Computed values

Within LDA+SOC, full-Heusler Co2MnGa (under uniaxial strain of -0.8% in the [110] direction) is found to have a net magnetization of 1.01 Bohr magnetons per atom. In experiments on unstrained Co2MnGa (L2_1 full Heusler, Fm-3m), the saturation moment per atom is 0.975 μB (single crystal, 50 K, vibrating sample magnetometry). Within HISS+SOC, ordered Cs0.5Rb2.5AuBr2 (space group C2/m, No. 12) (remark: doubtful: it includes the strain energy of another functional's geometry) is found to have a formation energy referenced to the Immm phases of Rb3AuBr2 and Cs3AuBr2 of 2.100 meV atom⁻¹. Within r2SCAN+SOC, the Ta-V compound Ta2V3 (space group Fmmm, No. 69) is found to have a calculated electronic band gap of 0.00 eV. Within HSE, Pb5SSe3Te (space group I4mm) (-1.5% uniaxial strain along [001]) is found to have a lowest ω_opt(Γ) (< 0 if imaginary) of -64.89 cm^-1. RbLi2F3 (space group Immm) was studied in GGA-PBEsol, where its effective mass of electrons equals 0.56 m_e. Within LDA, Mg2Pt3As (magnesium platinum arsenide) (space group R-3m, No. 166) (in the unit cell of Mg2Ni3As) is found to have a density of electronic states g(E) within roughly 0.2 eV on either side of the Fermi level of 0.290 states/eV per atom. the Ca-Cd-Ag compound CaCd2Ag2 (space group I4/mmm, No. 139) was studied in optB88-vdW, where its formation enthalpy equals -0.18 eV per atom. AlBP2 (space group R3m, No. 160) (under uniaxial strain of -1% in the [0001] direction) was studied in GGA-PBEsol (remark: without LO-TO splitting), where its highest phonon wavenumber at q = 0 (without LO–TO splitting) equals 718 cm^-1. Within rMS-RPBEl, LiTiNO (space group P-6m2, No. 187) is found to have a mean atomic volume of 10.3 Å^3/atom. LaYCN2O2 (space group P3m1) (at 10 GPa) was studied in GW (G₀W₀@PBE), where its calculated electronic band gap equals 5.07 eV. SeS2 (space group P1, No. 1) was studied in SevenNet-l3i5+D3(BJ) (machine-learned potential), where its mean atomic volume equals 26.5 Å^3/atom. Within PBE0, orthorhombic V2O5 (space group Pmmn, No. 59) (under uniaxial strain of +3% in the [010] direction) is found to have a calculated electronic band gap of 4.10 eV. Experiment gives unstrained V2O5 (Pmmn) a band gap of 2.3 eV. Within GGA-PBEsol, Li9BiSb2 (lithium bismuth antimonide) (space group Immm, No. 71) is found to have a formation enthalpy of -0.62 eV per atom. Within rVV10, Zn3CuO4 (space group Pm-3m) is found to have a formation enthalpy of -1.22 eV per atom. Ni2B (nickel boride) (space group I4/mcm, No. 140) (P = 4.5 GPa) was studied in r²SCAN, where its density of electronic states g(E) within roughly 0.2 eV on either side of the Fermi level equals 0.571 states/eV per atom. Within rSCAN, GaAl2P3 (gallium aluminum phosphide) (space group P3m1, No. 156) (under uniaxial strain of +1% in the [0001] direction) is found to have a calculated direct gap E_g,dir of 2.548 eV. In4NSbAs2 (space group Pmm2, No. 25) was studied in r²SCAN, where its formation enthalpy equals -0.15 eV per atom. Within vdW-DF3-opt1, the V-Cu compound V3Cu2 (space group I4/mmm, No. 139) (P = 3 GPa) is found to have a density of electronic states g(E) within roughly 0.2 eV on either side of the Fermi level of 0.723 states/eV per atom. Within PET-OMAD-S (machine-learned potential), Cs2PdSe2 (cesium palladium selenide) (space group Immm, No. 71) is found to have a lowest ω_opt(Γ) (< 0 if imaginary) of 47.44 cm^-1. ordered Hg0.5Cd0.5C2N2S2 (space group I-4, No. 82) (under uniaxial strain of +1.5% in the [100] direction) was studied in r²SCAN, where its elastic strain energy equals 0.284 meV atom⁻¹ and its uniaxial stress σ (positive in tension) equals 0.302 GPa. Within WC, CrMnCoSi (chromium manganese cobalt silicide) (space group F-43m, No. 216) (remark: doubtful: it includes the strain energy of another functional's geometry) is found to have a formation enthalpy of -0.34 eV per atom. Within HSE, RbLiMgSe2 (rubidium lithium magnesium selenide) (space group I-4m2, No. 119) is found to have a calculated direct gap E_g,dir of 3.643 eV. Within HISS+SOC, NbSn3S8 (niobium tin sulfide) (space group P-3m1, No. 164) is found to have a density of electronic states g(E) within roughly 0.4 eV on either side of the Fermi level of 0.249 states/eV per atom. Within r²SCAN, the Sc-Cu-In compound ScCu4In (space group F-43m, No. 216) (uniaxially strained by +2.4% along [001], zero transverse strain) is found to have a lowest ω_opt(Γ) (< 0 if imaginary) of 104.2 cm^-1. Al2BAs3 (space group I-4m2) (+1.5% biaxial strain in the (001) plane) was studied in r²SCAN, where its perpendicular strain ε_⊥ along the (001) normal equals -1.095 %. Within LDA, zinc-blende CdTe (space group F-43m, No. 216) (biaxially strained by +2% in the (110) plane) is found to have an elastic strain energy of 5.953 meV atom⁻¹ and an average in-plane normal stress (+ tensile, − compressive) of 1.414 GPa. Hf2CoPtGe2 (space group P3m1) was studied in HSE, where its density of electronic states g(E) within roughly 0.2 eV on either side of the Fermi level equals 0.348 states/eV per atom. the Ta-Rh-Co-Cu compound TaRhCoCu (space group F-43m, No. 216) was studied in OFR2, where its density of electronic states g(E) within roughly 0.2 eV on either side of the Fermi level equals 0.291 states/eV per atom and its average Fermi velocity equals 4.066 10⁵ m/s. Within MACE-MPA-0 (machine-learned potential), NaCdPSe4 (space group I-4, No. 82) (remark: doubtful: it relaxed to a cell whose proportions differ from the given one's by over 8%) is found to have an elastic constant C44 of 4.05 GPa, a Poisson's ratio ν_H in the Hill approximation of 0.409, a longitudinal wave velocity of the polycrystalline aggregate of 2.497 km/s, a transverse elastic wave velocity in the polycrystal of 0.980 km/s and an elastic Debye temperature θ_D of 104.6 K. Within SevenNet-l3i5 (machine-learned potential), InGaSSe2 (space group Cc, No. 9) is found to have a bulk modulus K of 17 GPa. Within OFR2, Tl3AsSe3 (space group R3m) (at 0.5 GPa) is found to have a mean atomic volume of 27.9 Å^3/atom. In the lab, Tl3AsSe3 (R3m) at ambient pressure shows a volume of 28.50 Å³/atom (diffraction). Within mBEEF, the Ba-Mg compound Ba5Mg (space group P-62m, No. 189) is found to have a density of electronic states g(E) within roughly 0.2 eV on either side of the Fermi level of 1.291 states/eV per atom.